[SCAN+rVV10] FeRhAg (space group P4/nmm) (remark: not the ground state): magnetization M = 1.09 Bohr magnetons per atom
[AM05] Zn2Cr4CAs (space group P-3m1, No. 164): magnetization M = 0.00 Bohr magnetons per atom
[PBEsol+SOC] LiFeHfTiO6 (space group R3): magnetization M = 0.50 Bohr magnetons per atom
[PBEsol] MnNi3Y2Ge4 (space group P-4m2, No. 115): magnetization M = 0.23 Bohr magnetons per atom
[PBEsol] Cu2FeGaSe4 (space group I-42m): magnetization M = 0.49 Bohr magnetons per atom
[OFR2] Ir3Fe (space group Pm-3m, No. 221), +1.5% axial strain in the [110] direction: magnetization M = 0.00 Bohr magnetons per atom
[LDA] AgNiRhIr (space group Cmm2, No. 35): magnetization M = 0.00 Bohr magnetons per atom
[PBEsol] AlCo4B (space group I422, No. 97), magnetic ordering: 120° spiral: magnetization M = 0.00 Bohr magnetons per atom
[r²SCAN] Ni4PtFe3 (space group C2/m, No. 12): magnetization M = 1.49 Bohr magnetons per atom
[HSE06] Ir13Mn3 (space group Amm2, No. 38) (remark: not the ground state): magnetization M = 0.70 Bohr magnetons per atom
[r²SCAN] Mn2ScP2 (space group I4/mmm, No. 139) (remark: doubtful: it relaxed to a cell whose proportions differ from the given one's by over 8%): magnetization M = 0.91 Bohr magnetons per atom
[r²SCAN] NiAgI4 (space group C2, No. 5): magnetization M = 0.00 Bohr magnetons per atom
[PBEsol] Ni6CoSb (space group P4/mmm, No. 123), (110)-plane biaxial strain: -0.5%: magnetization M = 0.50 Bohr magnetons per atom
[PBEsol] Ru4Fe3Si (space group I4/mmm, No. 139): magnetization M = 0.00 Bohr magnetons per atom
[OFR2] quaternary Heusler GaCoFeMn (space group F-43m, No. 216), (001)-plane biaxial strain: +0.75% (remark: doubtful): magnetization M = 0.76 Bohr magnetons per atom; vs experimental value: unstrained GaCoFeMn (F-43m): saturation moment per atom = 0.8 μB (5 K, SQUID magnetometry)
[mBEEF] americium(III) oxychloride (space group P4/nmm, No. 129): magnetization M = 2.00 Bohr magnetons per atom